PBE0-D3(BJ)/SMD//B3LYP-D4 gives the hydrolytic cleavage of Si–H by liquid water in the Si(GeH3)2F–H cluster representing SiGe (3 further explicit waters, in pure water, associative path) (remark: this method missed its lab check; in ωB97M-V/SMD it lies below a neighboring minimum, so is no barrier from that side) a Gibbs free energy of the first transition state (Si-O bond formation and 2 H transfers) relative to the separated reactants at 25 °C of 60.7 kJ mol⁻¹.
scalar-relativistic MP2 gives an isolated pair of neutral Zn and Pb atoms (lowest electronic state found, head-on collision, by centre-of-mass energy) (remark: not checked against measurements) a r_min(E = 300 eV) of 0.921 Å.
ωB97M-V/SMD//B3LYP-D4 predicts that the aqueous Ge–Si oxidation reaction between H2SO5 and the GeH2(SiH3)–SiH3 molecular cluster model of SiGe (3 further explicit waters, etchant at 1 mol/L, its parts already together, one-step oxidation) (remark: this method missed its lab check; ωB97M-V's barriers for Ge and SiGe are far above those from measured etch rates) has a Gibbs free energy barrier at 25 °C (largest rise from the reactants or any preceding minimum) of 130.4 kJ mol⁻¹ and a log10 k (Eyring, per bond, k in s⁻¹, 25 °C, 1 M preassociated etchant) of -10.1.
RPBE//rev-vdW-DF2 gives HCO coadsorbed with EtCp on Ru(0001) (EtCp preadsorbed at 1.9 nm⁻²) (1.59 nm² cell) (remark: the same calculation in rev-vdW-DF2 missed its lab check on clean surfaces; an adsorbed state may be short-lived) a formation energy relative to CH4(g), H2O(g) and H2(g) of 2.35 eV.
ωB97M-V//PBE0-D3(BJ) gives the gas-phase reaction [BH2(OiPr)]2 → 2 BH2(OiPr) (remark: not checked against measurements) a dissociation enthalpy ΔH at 298 K of 51.4 kJ mol⁻¹, a Gibbs free energy change of the reaction at 298 K and 1 bar of -12 kJ mol⁻¹, a Gibbs free energy change of the reaction at 500 K and 1 bar of -56 kJ mol⁻¹ and a Gibbs free energy change of the reaction at 700 K and 1 bar of -99 kJ mol⁻¹.
r2SCAN+rVV10 predicts that a short-circuited thin-film capacitor of (001)-oriented P4mm KNbO3 contacted by the SrO planes of two SrRuO3(001) electrodes (17 cation planes thick, ending in NbO2, cubic perovskite SrRuO3 strained to fit the film, abrupt single-domain model, at the interface that the polarization points toward) (remark: not checked against measurements) has an areal number density of film Nb to electrode Sr contacts of 25.4 per nm², a minimum Nb(film)–Sr(electrode) interatomic distance d_min of 3.54 Å, an average Nb(film)–Sr(electrode) contact distance of 3.54 Å, an areal number density of film K to electrode Sr contacts of 6.3 per nm², a minimum K(film)–Sr(electrode) interatomic distance d_min of 4.18 Å and an average K(film)–Sr(electrode) contact distance of 4.18 Å.
HSE06 on r2SCAN+rVV10 geometries gives polar orthorhombic (Pca21) HfO2 with Al on 6.25% of the cation sites and compensating vacancies on 1.56% of the O sites ((001) film at +1% biaxial strain, one quasi-random Hf30Al2O63 cell, uniform polarization reversal through the tetragonal structure) (remark: not checked against measurements; the tetragonal structure is no minimum here, so the path may pass by others) a switching barrier Eb of 41.8 meV per formula unit.
a collision-limit estimate on r2SCAN-D4//PBE0-D3(BJ) predicts that the gas-phase reaction Ir(dmae)3 → Ir(dmae)2 + dmae (dmae: 2-dimethylaminoethoxo) (remark: not checked against measurements; the functionals disagree widely) has an upper bound on log10(k∞/s⁻¹) at 200 °C of 3.1, an upper bound on log10(k∞/s⁻¹) at 300 °C of 6.6 and an upper bound on log10(k∞/s⁻¹) at 400 °C of 8.9.
hybrid DFT (HSE06) gives a C substitutional on O (C_O) in alpha-quartz SiO2 (in its lowest form at each charge) (remark: the supercell may bias an open shell's anisotropy; not checked against measurements) a thermodynamic transition level ε(0/-1) relative to the valence band maximum at a hydrostatic volumetric strain of -1.5% of 5.116 eV, a thermodynamic transition level ε(0/-1) relative to the valence band maximum at a hydrostatic volumetric strain of +1.5% of 5.133 eV, a CTL (0/-1) referenced to the valence band edge, -2% in-plane biaxial strain on (001) of 5.121 eV, a CTL (0/-1) referenced to the valence band edge, +2% in-plane biaxial strain on (001) of 5.115 eV, a (0/-1) charge transition level above the VBM at -1% strain under uniaxial stress along [100], most favorable defect orientation of 5.126 eV and a (0/-1) charge transition level above the VBM at +1% strain under uniaxial stress along [100], most favorable defect orientation of 5.125 eV.
DFT (r2SCAN) predicts that an extra Na atom in hydrogenated amorphous silicon carbide (SiC:H) with 42% H (charge +1, Fermi level at mid-gap, mean over cells' lowest sites) (remark: not checked against measurements; the glass is a bond-switching model) has a solution energy referenced to bulk Na of 0.05 eV and a solution energy with a gas-phase Na atom as reference of -1.03 eV.
HSE06 on r2SCAN+rVV10 geometries gives ilmenite-type NdGaO3 (stress-free, space group R-3) (remark: not checked against measurements; the ilmenite-type cell's phonons weren't tested; 4f levels left out) a computed band gap Eg of 5.4 eV.
RPBE predicts that SnAgLi2 (F-43m) has a lattice constant a of 6.681 Å. Measurements on SnAgLi2 (F-43m) find a = 6.552 Å (diffraction).